LiI (Fm-3m) was studied in PBEsol, where its average high-frequency dielectric constant equals 4.349, its zero-frequency electronic refractive index (directional average) equals 2.086 and its refractive index difference ne − no equals 0.000. In the lab, it shows an electronic permittivity of 3.8 and a refractive index of 1.96 (298 K, Eu-activated).

B3NP2 (Imm2) (+1% (100) biaxial strain) was studied in PBEsol (remark: doubtful), where its average high-frequency dielectric constant equals 8.666 and its zero-frequency electronic refractive index (directional average) equals 2.944.

Within PBE+D3(BJ), trigonal Se (P3221) (-1% (11-20) biaxial strain) (remark: doubtful) is found to have an average high-frequency dielectric constant of 21.74. When unstrained Se (P3121) is measured, the electronic permittivity is 6.6 (in the basal plane, crystalline, infrared).

Within LDA, willemite-II Si3N4 (I-43d) (at 2 GPa) is found to have an average high-frequency dielectric constant of 4.679. Experiment gives Si3N4 (amorphous) at ambient pressure an electronic permittivity of 3.8.

ordered Sc0.5In0.5N (Cmmm) was studied in PBEsol (remark: doubtful), where its average high-frequency dielectric constant equals 9.565 and its zero-frequency electronic refractive index (directional average) equals 3.093.

Within PBE, Zr2As3PS12 (Pm) (shear strain of +2.25% between the [001] and [010] directions) (remark: doubtful) is found to have an average high-frequency dielectric constant of 7.039 and a zero-frequency electronic refractive index (directional average) of 2.653.

layered hexagonal AlN (P63/mmc) (P63/mmc before relaxation) was studied in PBEsol, where its average high-frequency dielectric constant equals 4.667. In experiments on AlN (P63mc), the electronic permittivity is 4.6.

ordered Mg0.5Hg0.5S (P-4m2) (-1.2% (001) biaxial strain) was studied in PBEsol (remark: doubtful), where its average high-frequency dielectric constant equals 6.420 and its zero-frequency electronic refractive index (directional average) equals 2.534.

Within PBEsol, ordered AlAs0.75Sb0.25 (Cm) (+3% (010) biaxial strain) (remark: doubtful) is found to have an average high-frequency dielectric constant of 10.90 and a zero-frequency electronic refractive index (directional average) of 3.302.

LiSe2O2Cl (Imm2) (on the lattice of LiS2O2Cl) was studied in PBE+D3(BJ) (remark: doubtful), where its average high-frequency dielectric constant equals 5.195 and its zero-frequency electronic refractive index (directional average) equals 2.279.

rocksalt CsCl (at 1.5 GPa) was studied in PBEsol, where its average high-frequency dielectric constant equals 2.624, its zero-frequency electronic refractive index (directional average) equals 1.620 and its refractive index difference ne − no equals 0.000. Experimentally, CsCl (Pm-3m) at ambient pressure has an electronic permittivity of 2.6. Experimentally, CsCl (rock-salt, Fm-3m) at ambient pressure has a refractive index of 1.534 (at 589 nm, high-temperature phase).

hexagonal CdS was studied in PBE+D3(BJ) (remark: doubtful), where its average high-frequency dielectric constant equals 6.042 and its zero-frequency electronic refractive index (directional average) equals 2.458. Measurements on it find an electronic permittivity of 5.27 (298 K) and a refractive index of 2.5 (greenockite).

kalsilite (KAlSiO4) (P63) (+2% biaxial strain in the (0001) plane) was studied in PBEsol, where its average high-frequency dielectric constant equals 2.447, its zero-frequency electronic refractive index (directional average) equals 1.564 and its refractive index difference ne − no equals -0.011. Experimentally, unstrained KAlSiO4 (kalsilite, P63) has a refractive index of 1.54 (at 589 nm, single listed value) and a size of the birefringence of 0.005 (at 589 nm).

Within PBE, BAl3P2As2 (Pmm2) (remark: doubtful) is found to have an average high-frequency dielectric constant of 9.802 and a zero-frequency electronic refractive index (directional average) of 3.131.

w-BN (P63mc) (-1% [11-20] uniaxial strain) was studied in PBE+D3(BJ), where its average high-frequency dielectric constant equals 4.597. Experiment gives unstrained BN (zincblende, F-43m) an electronic permittivity of 4.46 (300 K).

ordered Ta0.25Nb0.75N (Pmm2) was studied in PBE (remark: doubtful), where its average high-frequency dielectric constant equals 23.12 and its zero-frequency electronic refractive index (directional average) equals 4.809.

WMoS2Se2 (P3m1) (+2.4% (0001) biaxial strain, out-of-plane dimension fixed) was studied in PBE+D3(BJ) (remark: doubtful), where its average high-frequency dielectric constant equals 13.13 and its zero-frequency electronic refractive index (directional average) equals 3.624.

GaN (+4.5% (0001) biaxial strain) was studied in PBE (remark: doubtful), where its average high-frequency dielectric constant equals 6.670 and its zero-frequency electronic refractive index (directional average) equals 2.583. When unstrained GaN (hexagonal, P63mc) is measured, the electronic permittivity is 5.35 (298 K) and the refractive index is 2.4.

Within PBEsol, Ag2HgI4 (I-4) (-1.2% biaxial strain in the (001) plane) (remark: doubtful) is found to have an average high-frequency dielectric constant of 6.082 and a zero-frequency electronic refractive index (directional average) of 2.466.

rock-salt KCl (Fm-3m) was studied in PBEsol, where its average high-frequency dielectric constant equals 2.384, its zero-frequency electronic refractive index (directional average) equals 1.544 and its refractive index difference ne − no equals 0.000. In experiments on KCl (Fm-3m), the electronic permittivity is 2.13 (rock-salt, square of optical refractive index) and the refractive index is 1.49 (at 1064 nm).

cubic perovskite SrTiO3 (+3% (001) biaxial strain) was studied in PBE, where its average high-frequency dielectric constant equals 6.315. As measured, unstrained SrTiO3 (cubic perovskite, Pm-3m) has an electronic permittivity of 5.1 (single crystal, ellipsometry).

cubic BaZrO3 (Pm-3m) (+1% biaxial strain in the (110) plane) was studied in PBEsol, where its average high-frequency dielectric constant equals 4.946 and its zero-frequency electronic refractive index (directional average) equals 2.224. Experimentally, unstrained BaZrO3 (Pm-3m) has an electronic permittivity of 4.

AlAs was studied in LDA, where its average high-frequency dielectric constant equals 9.545, its zero-frequency electronic refractive index (directional average) equals 3.090 and its refractive index difference ne − no equals 0.000. Experimentally, AlAs (F-43m) has an electronic permittivity of 8.16 (zincblende) and a refractive index of 3.178 (zincblende, 298 K, at band-gap photon energy).

wurtzite GaP (P63mc) (+1% [11-20] uniaxial strain) was studied in PBEsol (remark: doubtful), where its average high-frequency dielectric constant equals 10.40 and its zero-frequency electronic refractive index (directional average) equals 3.226. As measured, unstrained GaP (F-43m) has an electronic permittivity of 9.1 (optical dielectric constant). As measured, unstrained GaP (sphalerite, F-43m) has a refractive index of 3.37.